Computed values

r2SCAN+rVV10 gives Zn2AgF5 (No. 63) a mass density of 5.50 g/cm3, a formation energy with respect to competing phases of 42 meV/atom and an E_coh of 3.59 eV/atom.
DFT (r2SCAN) predicts that Fe3Mn2 (No. 15) has a lowest energy change on exchanging the positions of two dissimilar atoms of -0.09 eV.
DFT (r2SCAN) predicts that Pd6Ag3Sb (P21/m) has a computed energy gap of 0.0 eV.
r2SCAN+U predicts that suzukiite (VBaSi2O7) has a modulus of rigidity (G) of 55 GPa and a Young's modulus of 140 GPa.
DFT (r2SCAN) predicts that GaEuGe (No. 194) has a mean atomic volume of 23 Å³/atom. Experimentally, it has a volume of 23.68 Å³/atom (292 K, diffraction).
DFT (r2SCAN) predicts that the (001) surface of Mg4MnPd15 (P4/mmm) has a surface energy γ of 1.6 J/m^2.
r2SCAN+rVV10 predicts that the (105) GaHg2AgSe4 surface (No. 82) has a surface energy γ of 0.4 J/m^2.
DFT (r2SCAN) predicts that MoSi15C8N32 (No. 1) has a modulus of rigidity (G) of 29 GPa and a Young's modulus of 78 GPa.
HSE06 with spin-orbit coupling where it matters, at 300 K gives Ag2HgGeSe2S2 (Pc) (carriers: holes) a density of states effective mass of holes calculated with the HSE06 hybrid functional of 0.97 m₀.
HSE06 with spin-orbit coupling where it matters, at 300 K predicts that Ag2CrO4 (Pnma) has a m*_DOS,e (HSE06) of 6.92 m₀.
hybrid DFT (HSE06) predicts that InHg2CuTe4 (No. 31) has a computed min. direct gap of 0.49 eV and a computed band gap including spin-orbit coupling of 0.24 eV.
r2SCAN+rVV10 predicts that InK3Sb2 (No. 72) has a formation energy from the elements of -0.6 eV/atom.
hybrid DFT (HSE06) gives barium metaniobate (BaNb2O6) (No. 20) (remark: without LO-TO splitting) a highest-frequency Γ mode without LO–TO splitting of 931 1/cm.
DFT (r2SCAN) gives Mg2RhAg (P4/mmm) a formation energy from the elements of -0.4 eV/atom.
r2SCAN+rVV10 predicts that Y2W2O7 (Cm) has a modulus of rigidity (G) of 84 GPa and a Young's modulus of 221 GPa.
derived from HSE06, and from the study of self-trapping (r2SCAN, with the carrier's self-interaction removed), with any spin-orbit correction predicts that Ga2Sr3O6 (No. 161) has a computed bandgap with any SOC correction, minus the depth of the hole polaron level of 2.47 eV.
DFT (r2SCAN) predicts that Zr4ScN (No. 15) has a mass density of 5.76 g/cm3, a formation energy with respect to competing phases of 63 meV/atom, an E_coh of 5.92 eV/atom and a N(EF) of 0.95 per eV per atom.
hybrid DFT (HSE06) gives MgCu2SiSe3S (No. 8) a formation energy from the elements of -0.7 eV/atom.
r2SCAN+U gives Ni3LiNa2O6 (No. 2) a modulus of rigidity (G) of 80 GPa and a Young's modulus of 198 GPa.
B3LYP gives delafossite copper aluminum oxide (No. 166) a magnetization M of 0.0 μB per atom.
evGW0 predicts that smithsonite (zinc carbonate) (No. 167) has a computed energy gap of 7.4 eV.
DFT (r2SCAN) predicts that PtBaSb (No. 187) has a formation energy from the elements of -1.1 eV/atom.
r2SCAN+rVV10 gives the (130) CuYBaTe3 surface (No. 63) an ionization potential of 4.2 eV.
r2SCAN+rVV10 predicts that IrNi5 (No. 12) has a computed energy gap of 0.0 eV.
DFT (r2SCAN) gives TiCaF5 (No. 15) a modulus of rigidity (G) of 31 GPa and a Young's modulus of 82 GPa.
DFT (r2SCAN) gives Sb4Te2Se (No. 166) a formation energy from the elements of -0.1 eV/atom.
r2SCAN+rVV10 predicts that La4Si2I (No. 166) has a modulus of rigidity (G) of 19 GPa and a Young's modulus of 49 GPa.
DFT (r2SCAN) gives the (11-20) epsilon-tantalum nitride surface (No. 189) a surface energy γ of 2.9 J/m^2.
DFT (r2SCAN) gives TiGe (No. 198) (treated as non-magnetic) a formation energy from the elements of -0.5 eV/atom.
DFT (r2SCAN) gives Co_i in Ti4ZnN3 (No. 194) a volume occupied by a single inserted Co atom of 4.2 Å^3 and a change in total magnetic moment of the cell on adding one Co atom of 0.87 μB.
the study of doping limits (r2SCAN, against HSE06's band edges) predicts that barium pentatitanate (BaTi5O11) (No. 14) has an n-type doping limit (E_CBM − EF) of -0.02 eV and a p-type doping limit relative to the valence band maximum of 2.11 eV.
DFT (r2SCAN) predicts that SnAl4Cu15 (No. 123) has an average energy of a set of vacancies of 0.20 eV.